{"compound": "Re2K3OBr10", "space_group": "I4/mmm", "method": "MACE-MPA-0 (machine-learned potential)", "formation enthalpy [eV per atom]": -1.15}
{"compound": "AlIn2ScO6", "space_group": "P-6m2", "method": "DFT (PBE)", "formation enthalpy [eV per atom]": -2.35}
{"compound": "LuNbO4", "space_group": "Cmmm", "method": "SCAN", "formation enthalpy [eV per atom]": -3.36}
{"compound": "MnAs", "space_group": "F-43m", "method": "DFT-LDA", "formation enthalpy [eV per atom]": 0.46, "experimental value": "MnAs (NiAs type, P63/mmc): formation enthalpy -57.7 kJ/mol (298 K)"}
{"compound": "SnHfSr2O6", "space_group": "P4/mmm", "method": "rVV10", "formation enthalpy [eV per atom]": -2.95}
{"compound": "VTi3O8", "space_group": "P6_3mc", "method": "DFT (PBE)", "remark": "doubtful: it includes the strain energy of another functional's geometry", "formation enthalpy [eV per atom]": -2.75}
{"compound": "Co2PdNi", "space_group": "Cmmm", "method": "DFT (PBEsol)", "formation enthalpy [eV per atom]": 0.09}
{"compound": "In2AsSb", "space_group": "P3m1", "method": "DFT (PBE)", "formation enthalpy [eV per atom]": -0.16}
{"compound": "Hf2BiKO6", "space_group": "C2/m", "method": "r²SCAN+D3(BJ)", "formation enthalpy [eV per atom]": -2.72}
{"compound": "Bi4Re2CaSr", "space_group": "P4mm", "method": "SevenNet-0 (machine-learned potential)", "formation enthalpy [eV per atom]": 0.03}
{"compound": "Mo3W4", "space_group": "C2/m", "method": "DFT (PBE)", "remark": "doubtful: it includes the strain energy of another functional's geometry", "formation enthalpy [eV per atom]": 0.01}
{"compound": "TaZrHf2N4", "space_group": "Cmmm", "method": "DFT (PBEsol)", "formation enthalpy [eV per atom]": -1.70}
{"compound": "Co13YTb2C2", "space_group": "P6/mmm", "method": "DFT (PBE)", "formation enthalpy [eV per atom]": -0.14}
{"compound": "Ti2ZrPb3O9", "space_group": "P4mm", "method": "DFT-LDA", "remark": "doubtful: it includes the strain energy of another functional's geometry", "formation enthalpy [eV per atom]": -2.63}
{"compound": "AlB5Sb6", "space_group": "Pm", "method": "PET-OMAD-S (machine-learned potential)", "remark": "doubtful: it includes the strain energy of another functional's geometry", "formation enthalpy [eV per atom]": 0.40}
{"compound": "GeAs2S2Te2", "space_group": "R3m", "method": "r2SCAN meta-GGA", "remark": "doubtful: it includes the strain energy of another functional's geometry", "formation enthalpy [eV per atom]": 0.11}
{"compound": "2H-WS2", "space_group": "P63/mmc", "method": "rev-vdW-DF2", "formation enthalpy [eV per atom]": -0.97, "experimental value": "formation enthalpy -259.4 kJ/mol (hexagonal, 298 K)"}
{"compound": "Cu2CsCl3", "space_group": "Cmcm", "method": "DFT (PBEsol)", "formation enthalpy [eV per atom]": -1.01}
{"compound": "Ba3SrZr2Sn2O12", "space_group": "I4mm", "method": "DFT (PBE)", "remark": "doubtful: it includes the strain energy of another functional's geometry", "formation enthalpy [eV per atom]": -2.73}
{"compound": "AlBN2", "space_group": "P-6m2", "method": "SevenNet-0 (machine-learned potential)", "remark": "doubtful: it includes the strain energy of another functional's geometry", "formation enthalpy [eV per atom]": -0.48}
{"compound": "Mo3CrO12", "space_group": "Pm", "method": "rev-vdW-DF2", "formation enthalpy [eV per atom]": -1.97}
{"compound": "TiZrSiGe", "space_group": "Pmm2", "method": "DFT (PBE)", "remark": "doubtful: it includes the strain energy of another functional's geometry", "formation enthalpy [eV per atom]": -0.51}
{"compound": "double perovskite MoNiSr2O6", "space_group": "I4/m", "method": "PBE+U", "formation enthalpy [eV per atom]": -2.52, "experimental value": "formation enthalpy -2418 kJ/mol (powder, 298.15 K, drop solution calorimetry)"}
{"compound": "WMoTe4", "space_group": "P-6m2", "method": "r2SCAN meta-GGA", "remark": "doubtful: it includes the strain energy of another functional's geometry", "formation enthalpy [eV per atom]": -0.21}